compound & symmetry & case & observed & method & remark & result \\
\hline
Mn₃TeO₆ & R-3 & under biaxial strain of -1% in the (0001) plane & unstrained Mn3TeO6 (R-3): volume = 12.11 Å³/atom (293 K, diffraction) & MACE-MPA-0 (machine-learned potential) & not the ground state & volume per atom 12.6 Å^3/atom \\
In₂AlSb₂As & P3m1 & - & - & PET-MAD-S 1.6 (machine-learned potential) & - & E_f -0.29 eV/atom \\
AuBr & - & sheet & - & WC & - & valence band maximum below the vacuum level 5.15 eV \\
PbHg3S4 & R3m & - & - & MACE-MPA-0 (machine-learned potential) & without LO-TO splitting & maximum zone-center phonon frequency (no LO-TO splitting) 247 cm⁻¹ \\
Ti₄Co₇Ge₆ & Im-3m & - & - & MACE-MPA-0 (machine-learned potential) & - & E_f -0.51 eV/atom \\
Ga₂InN₃ & Immm & - & - & PET-MAD-S 1.6 (machine-learned potential) & - & polycrystalline shear modulus in the Voigt-Reuss-Hill approximation 117.7 GPa; Young's modulus (Voigt–Reuss–Hill average) 300.4 GPa; Poisson's ratio ν_H in the Hill approximation 0.276; longitudinal wave velocity of the polycrystalline aggregate 6.976 km/s; polycrystalline transverse sound velocity 3.881 km/s; Debye temperature from elastic wave velocities 587.8 K \\
PtNiSi & P6₃/mmc & at 5 GPa & - & PET-OMAD-S (machine-learned potential) & - & volume per atom 12.1 Å^3/atom \\
wurtzite CdS & P63mc & +6.75% shear strain between [11-20] and [0001] & unstrained CdS (hexagonal, P63mc): electron mass = 0.21 m_e & r2SCAN & - & effective mass of electrons 0.16 m_e \\
TiTaNi₃Al₃ & R3m & - & - & PBE & - & average DOS within approximately ±0.2 eV of the Fermi level 0.320 states/eV per atom \\
Al₃B₅N₈ & Pmm2 & - & - & rev-vdW-DF2 & - & a 5.447 Å; unit cell dimension b 6.535 Å; c-axis length 4.824 Å; crystallographic density D_x 2.389 g/cc; mean nearest-neighbor separation 1.515 Å; min. B–1NN distance 1.391 Å \\
Mg₂CdZn₅O₈ & R3m & - & - & SevenNet-0 (machine-learned potential) & without LO-TO splitting & maximum zone-center phonon frequency (no LO-TO splitting) 584 cm⁻¹ \\
SnGeSi₆ & P-42m & at 2 GPa & - & LDA & without LO-TO splitting & maximum zone-center phonon frequency (no LO-TO splitting) 478 cm⁻¹ \\
delafossite AgTaN₂ & - & - & - & MACE-MPA-0+D3(BJ) (machine-learned potential) & - & bulk modulus K 175 GPa \\
hcp Rh & P6₃/mmc & - & - & LDA & without LO-TO splitting & maximum zone-center phonon frequency (no LO-TO splitting) 264 cm⁻¹ \\
B4N3Sb & Pmm2 & - & - & HSE06 & - & calculated band gap 0.00 eV \\
FePtCo₆ & P4/mmm & - & - & MACE-MPA-0 (machine-learned potential) & - & lowest optical phonon frequency at Γ (imaginary shown as negative) 108.4 cm⁻¹ \\